First-principles data

In-Zn-O in the amorphous phase (In:Zn at. ratio 1:1), In atom (bonded to 6 O; 3.35 Å from the defect) at an O vacancy holding two H (charge 0; as two H on metals; the missing O was bonded to 2 In and 1 Zn; nearest metals Zn at 1.9 Å, In at 2.0 Å, In at 2.1 Å, In at 3.1 Å and In at 3.4 Å) by r2SCAN meta-GGA (remark: not checked against measurements; a learned potential made the glass; includes a lasting rearrangement of the glass; with the core hole its sign may differ) → initial-state In 1s binding-energy shift (relative to its element's mean in the defect-free film) 0.02 eV, initial-state In 1s binding-energy shift (relative to the same atom without the defect) -0.12 eV
Hf2Si in I4/mcm by r2SCAN + SOC (remark: not checked against measurements) → ballistic conductance per area (across the (001) plane) 0.491 ×10¹⁵ S/m², ballistic conductance per area (across the (100) plane) 0.269 ×10¹⁵ S/m², ballistic conductance per area (across the (110) plane) 0.265 ×10¹⁵ S/m², ballistic conductance per area (across the (101) plane) 0.434 ×10¹⁵ S/m², ballistic conductance per area (across the (111) plane) 0.397 ×10¹⁵ S/m², ballistic conductance per area (mean over all planes) 0.361 ×10¹⁵ S/m²
bare Ru(0001) surface relative to amorphous SiO$_2$ with 4.1 OH nm⁻², initial uptake of tricarbonyl(1,3-cyclohexadiene)ruthenium after the inhibitor bis(dimethylamino)dimethylsilane (100 Pa; a full layer wherever it stays), 10 Pa precursor partial pressure by transition-state theory on optB88-vdW//r2SCAN+rVV10 (no better than guessing on published processes) (remark: r2SCAN+rVV10 missed its lab check on sticking probabilities; first steps on ideal surfaces, not a film's selectivity; one patch of a glass that a learned potential made; the slab has a lower form; this approach missed its lab check on selectivity; uptake on Ru(0001) is rough; uptake on SiO2 may be too high) → log10 of the uptake rate on Ru(0001) over that on SiO2 (150 °C) 7.5, log10 of the uptake rate on Ru(0001) over that on SiO2 (250 °C) 5.7, log10 of the uptake rate on Ru(0001) over that on SiO2 (350 °C) 4.5
LiTaO3 in R3c, LiNbO3-type structure, in shear on (11-20) along [1-100], other stresses relaxed by r2SCAN meta-GGA → strain energy (at 1.4% shear strain) 0.6 meV/atom, strain energy (at 3.5% shear strain) 3.8 meV/atom, strain energy (at 7% shear strain) 15.0 meV/atom, strain energy (at 10.5% shear strain) 32.9 meV/atom, strain energy (at 14% shear strain) 56.3 meV/atom
(10$\bar{1}$0)-oriented AlN functionalized with a single NH$_2$ at every surface Al site and a single H at every surface N site, reaction N-AlMe2* + H → N-AlMe(CH2)* + H2 (hydrogen abstraction by a radical; following N-H* + AlMe3 → N-AlMe2* + CH4; the grafted Al is bonded to one N and one NH2 of the surface), simulation box cross-sectional area: 0.93 nm2 by RPBE//r2SCAN+rVV10 (remark: not checked against measurements) → reaction energy (from the separated reactants to the separated products) -0.35 eV, reaction energy (from the separated reactants to the adsorbed products, before desorption) -0.33 eV, desorption energy of the gaseous product -0.02 eV
GaN(10$\bar{1}$0) with full NH$_2$ coverage of the surface Ga sites and full H coverage of the surface N sites (one per site), reaction N-H* + N-GaMe2* → (N)2GaMe* + CH4 (later ligand exchange; following N-H* + GaMe3 → N-GaMe2* + CH4; the grafted Ga is bonded to one N and one NH2 of the surface), slab model with a 0.99 nm² lateral cell by ωB97M-V//r2SCAN+rVV10 (remark: not checked against measurements) → reaction energy (to the separated products, at the best site found) 0.65 eV
gas-phase dissociative ionization e⁻ + SiMe2F → SiMe2⁺ + F + 2 e⁻ by CCSD(T)//ωB97X-D3(BJ) (remark: not checked against measurements) → thermochemical threshold energy at 0 K 13.33 eV
SnO$_2$ (P42/mnm) heavily doped with Br to 1.1×10²¹ cm⁻³ (2.08% substitution of O), periodic array of neutral dopants, at the undoped r2SCAN lattice, site symmetry m, no spin-orbit coupling by TASK on r2SCAN geometries (remark: the same calculation in HSE06 missed its lab check; another form is close in energy, and other methods may prefer it) → theoretical change in the band gap on doping (between the host-like band edges) -0.018 eV
a-Al$_2$O$_3$ with a surface OH coverage of 7.2 per nm², reaction [CH3S]* + MoO2Cl2 → Cl* + [CH3S]MoO2Cl at a full inhibitor layer of methanethiol (bound by MeSH + OH* → CH3S* + H2O; 4.5 per nm²), 1.11 nm² of surface per supercell by optB88-vdW//r2SCAN+rVV10 (remark: not checked against measurements; an unconfirmed saddle; one patch of a glass that a learned potential made; the slab has a lower form) → transition-state energy (relative to the separated reactants) -0.43 eV, activation barrier (from the adsorbed state) 0.72 eV
aqueous Si(OSiH$_3$)$_3$-NHSiH$_3$ + HF reaction (Si–N cleavage, silicon oxynitride cluster model), associative attack at 1 molar etchant, with 3 more water molecules included explicitly by PBE0-D3(BJ)/SMD//B3LYP-D4 (remark: this method missed its lab check; the change with temperature is unreliable; ωB97M-V's Si-N barriers are far below those from measured etch rates) → log10 of the Eyring rate per bond in s⁻¹ (80 °C, 1 mol/L of etchant) 2.1
breakdown of NH$_2$NH already adsorbed on Hf/N-terminated HfN(100) into NH$_2$* and NH* by RPBE//rev-vdW-DF2 (remark: the program warned about an electronic state) → activation barrier from the adsorbed reactant 0.64 eV
gas-phase dissociative electron attachment e⁻ + SiH(OMe) → SiH⁻ + OCH3 by ωB97M-V//ωB97X-D3(BJ) (remark: not checked against measurements) → thermochemical threshold energy at 0 K 3.53 eV
unpassivated, adsorbate-free Si(001) surface, 2×1, reaction C2H2(g) → C2H2* (addition to dangling bonds; one C atom bonds to each site) at neighbouring atoms of two dimers in one row (bare Si and bare Si), slab model with a 2.36 nm² lateral cell by r2SCAN+rVV10 (remark: other bonds change too; the saddle may be that of another motion) → zero-point correction to the activation barrier (from the start of the path) -0.10 eV, zero-point correction to the transition-state energy (relative to the separated reactants) 0.01 eV
aqueous species Ga(C$_7$H$_6$N$_2$)(H$_2$O)$_5$³⁺, octahedral, singlet, ligand bound by 1 ring N, protonated at ring N; ligand, in any protonation state: benzimidazole by B3LYP-D4/C-PCM with no outer waters → O-H bond length of the most positive H 0.974 Å, zero-point energy 651.6 kJ/mol, coordination number of Ga 6
bare NiAl(110), surface Ni atom (bonded to 6 Al and 4 Ni, and to C of the adsorbate; 0.1 Å above the adsorbate-free surface's top heavy atom) beside intact adsorbed CF2, coverage 1.08 per nm² by RPBE ΔSCF on r2SCAN+rVV10 geometries (remark: its lab check passed, but had no case like this; at best metastable, as a reacted form is lower) → core-level Ni 2p3/2 binding energy (from the Fermi level, calibrated to one measured line) 853.48 eV, core-level Ni 2p3/2 binding-energy shift (relative to the substrate's own line) 0.61 eV
(Y, Li) co-doped anatase TiO$_2$ (1 Y_Ti + 1 Li_i in 8 f.u.), most stable configuration found, fully relaxed cell, Cm symmetry, parent anatase axes a ≤ b by DFT-LDA (remark: not checked against measurements; functionals give different space groups; includes local shifts around the defects) → mean polar displacement of Ti along a 0.022 Å, mean polar displacement of Ti along b 0.000 Å, mean polar displacement of Ti along c 0.067 Å
gas-phase reaction TeMe(tBu) → TeMe + tBu by r2SCAN-D4//PBE0-D3(BJ) (remark: spin-orbit coupling is treated only roughly) → bond dissociation enthalpy at 298 K 170.2 kJ/mol
a-SiO$_2$ with a surface OH coverage of 4.1 per nm², reaction O-H* + Si2Cl6 → O-SiCl3* + SiHCl3, 10 Pa gas pressure, 1.45 nm² cell by transition-state theory on r2SCAN+rVV10 (remark: this method missed its lab check on sticking probabilities; a lower path may exist; one patch of a glass that a learned potential made; the slab has a lower form; with estimated vibrations) → log10 of the prefactor of the reaction from the adsorbed state in s⁻¹ (250 °C) 11.4, log10 of the rate constant of the reaction from the adsorbed state in s⁻¹ (250 °C) -4.8
4H-silicon carbide in P6$_3$mc, S$_\text{Si}$, 4H polytype, charge 0, on the Si site with 4 C at 1.88 to 1.89 Å, atom: C with 1 S at 1.80 Å and 3 Si at 1.87 to 1.95 Å, 1.8 Å from the defect by PBEsol ΔSCF on r2SCAN geometries (remark: such values missed their lab check) → core-level C 1s binding-energy shift (relative to the same site in the perfect crystal) 1.19 eV, core-level C 1s binding-energy shift (relative to the mean over C's sites in the perfect crystal) 1.16 eV
isolated system of one neutral boron atom and one neutral iodine atom, spin-polarized (unrestricted), lowest state found by scalar-relativistic ωB97M-V (remark: unlike r2SCAN's) → net number of unpaired spins (0.5 Å apart) 0.00, net number of unpaired spins (1 Å apart) 0.00
hcp ruthenium in P6$_3$/mmc, Ru-vacancy-assisted migration of Ru-site Zn, path: the lowest for long-range travel by GGA-PBEsol (remark: a rival form or path lies close; this method missed its lab check) → migration volume (positive if pressure raises the barrier) 1.7 Å³, slope of the migration barrier with tensile biaxial strain in the (001) plane -85 meV/%, slope of the migration barrier with tensile strain under uniaxial stress along [100] (minimum over orientations) -62 meV/%, slope of the migration barrier with tensile strain under uniaxial stress along [100] (maximum over orientations) 27 meV/%
isolated Rh atom on defective free-standing ML 1H-MoSe$_2$ (one V_Se, upper Se sublayer), as-landed position, atom supplied from below by r2SCAN+rVV10 (remark: this method missed its lab check) → height above the sheet's mid-plane -2.80 Å
gaseous CuCl(PF3)⁻, doublet, anion of: chloro(trifluorophosphine)copper by ωB97X-D3(BJ) → Cu-Cl distance 2.147 Å, Cu-P distance 2.210 Å, Cl-Cu-P angle 178 degrees
C DB backed by three Si atoms near the 4H-SiC(0001)/Al$_2$O$_3$ interface, 0.9 Å into the 4H-SiC from interface 2, the C face, (000-1), of 4H-SiC against Al2O3, total charge +1, reaction: among the atoms of C-H + H in a bond of the channel, a step that breaks C-Si, C-H and Al-H and forms C-H and C-Al by HSE06 hybrid DFT (remark: one path at one site in one model; the products have a lower arrangement; this method missed its lab check) → energy of the final state relative to the neutral dangling bond alone, H2 in the gas and a hole at the valence edge of 4H-SiC -1.59 eV
gas-phase reaction SiH3(NEtMe) → SiH4 + MeN=CHMe by ωB97M-V//PBE0-D3(BJ) (remark: not checked against measurements) → reaction enthalpy at 298 K 115.8 kJ/mol, Gibbs energy of reaction at 298 K and 1 bar 75 kJ/mol, Gibbs energy of reaction at 500 K and 1 bar 46 kJ/mol, Gibbs energy of reaction at 700 K and 1 bar 17 kJ/mol
the gas-phase dissociative ionization e⁻ + AlH(OEt) → AlH + OEt⁺ (rearranged) + 2 e⁻ by CCSD(T)//ωB97X-D3(BJ) (remark: not checked against measurements) → thermochemical threshold energy at 0 K 9.75 eV
bare amorphous InGaZnO$_4$ substrate, C atom (in C2H5; bonded to 3 H and C) of reacted AlEt3 (split into C4H10Al (on O) and C2H5 (on Ga)), adsorbate coverage of 0.86 per nm² by HSE06 ΔSCF on r2SCAN+rVV10 geometries (remark: not checked against measurements; one small patch, and a learned potential made the glass; other products may be lower) → core-level C 1s binding-energy shift (relative to C bonded to 3 H and C in gaseous AlEt3) 0.32 eV
orthorhombic LaAu in Cmcm, a < c < b by r2SCAN meta-GGA → lattice constant a 3.994 Å, lattice constant b 11.546 Å, lattice constant c 4.812 Å; vs experiment: a = 3.95, b = 11.2, c = 4.78 Å (on the paper's own axes)
amorphous HfO2 with 6.7 OH per nm², reaction O-H* + Hf(NMe2)4 → O-Hf(NMe2)3* + HNMe2 (Hf(NMe2)4 = tetrakis(dimethylamido)hafnium) at a full inhibitor layer of methoxytrimethylsilane (bound by SiMe3(OMe) + H* → SiC3H9* + CH4O; 2.5 per nm²), 1.19 nm² cell by ωB97M-V//r2SCAN+rVV10 (remark: not checked against measurements; a surface atom is drawn up, over an unknown barrier; one patch of a glass that a learned potential made; the top may be a constrained point on the way into the layer) → transition-state energy (relative to the separated reactants) 0.65 eV, activation barrier (from the adsorbed state) 1.70 eV, shift of the transition-state energy by the inhibitor (inhibited less uninhibited surface, each at its best site) 2.78 eV
niobium tin carbide MAX phase by GGA-PBEsol (remark: not checked against measurements) → ballistic conductance per area (across the (0001) plane) 0.479 ×10¹⁵ S/m², ballistic conductance per area (across the (10-10) plane) 0.751 ×10¹⁵ S/m², ballistic conductance per area (across the (11-20) plane) 0.741 ×10¹⁵ S/m², ballistic conductance per area (across the (10-11) plane) 0.745 ×10¹⁵ S/m², ballistic conductance per area (mean over all planes) 0.678 ×10¹⁵ S/m²
3R-indium monoselenide, B$_\text{Se}$, 3a site, CN = 3 (In), d$_{avg}$ = 2.65 Å by HSE06 hybrid DFT → emission width at 300 K (electron capture at charge 0) 0.32 eV
MoO$_2$I$_2$ + SiH$_4$ → MoH(O)(SiH$_3$O)I$_2$ (addition, gas phase) by ωB97X-D3(BJ) → Hirshfeld charge on the Mo in the product 0.71 e, Hirshfeld charge on the Si in the product 0.38 e